MgO8Zn7 (P3m1, trigonal), -1.5% equibiaxial strain in (0001); rigid-ion Morse (force field); E_strain: 3.153 meV/atom; average in-plane stress (σ_xx + σ_yy)/2 (tensile > 0): -2.965 GPa
AlGaIn2Sb4 (Amm2, orthorhombic); TASK; computed E_g (direct): 0.583 eV
NbRu3TaTi (P4mm, tetragonal); MACE-MPA-0 (machine-learned potential); elastic stiffness constant C44: 42.11 GPa; Poisson's ratio ν_H in the Hill approximation: 0.357; polycrystalline longitudinal sound velocity: 5.097 km/s; isotropic aggregate V_S: 2.405 km/s; Debye temperature from elastic wave velocities: 322.5 K
GeIO6Rb (P312, trigonal); SevenNet-0 (machine-learned potential); volume: 16.3 A^3/atom
Al4NiRhRu2 (Pmm2, orthorhombic); MACE-MPA-0 (machine-learned potential); enthalpy of formation: -0.80 eV/atom
Ag2BiBr6Na (R3, rhombohedral); LDA (remark: doubtful); reciprocal of the direction-averaged inverse hole effective mass: 0.957 m₀
magnesium boronitride (Mg3BN3) (P4/mmm, tetragonal); revPBE0; computed E_g (direct): 2.261 eV
CuInMg (F-43m, cubic); PET-OMat-S (machine-learned potential); volume: 20.5 A^3/atom
Ba2BiNbO6 (R-3, rhombohedral), -2% equibiaxial strain in (0001); LDA; computed E_g (direct): 2.035 eV [observed: Ba2BiNbO6 (double perovskite, R-3): smallest direct gap 3.24 eV (film, UV-vis transmission and reflection)]
CdMgTe2 (P-4m2, tetragonal), +2.4% equibiaxial strain in (001); PET-OMAD-S+D3(BJ) (machine-learned potential); E_strain: 3.604 meV/atom; average in-plane stress (σ_xx + σ_yy)/2 (tensile > 0): 0.764 GPa
hexagonal GaInO3, pressurized to 3 GPa; HSE; lowest ω_opt(Γ) (< 0 if imaginary): 87.64 cm^-1
BaO4Sr3 (Pm-3m, cubic), +1% equibiaxial strain in (001); GGA-PBEsol (remark: without LO-TO splitting); highest phonon wavenumber at q = 0 (without LO–TO splitting): 299 cm^-1